Calculated properties

| Crystal | Space group | Case | Theory | Mean atomic volume [Å^3/atom] | experiment |
|---|---|---|---|---|---|
| Mo2WRu4Co | C2/m | at 10 GPa | PET-MAD-S 1.6 (machine-learned potential) | 13.5 | - |
| B20 CrSi | - | under biaxial strain of +1.5% in the (111) plane | DFT (r2SCAN) | 12.1 | unstrained CrSi (P213): volume = 12.33 Å³/atom (diffraction) |
| Ga2Al2AsSb3 | Fmm2, #42 | Aem2 site ordering | hybrid DFT (HSE06) | 27.4 | - |
| PdSi2 | Fm-3m, #225 | - | OFR2 | 15.9 | - |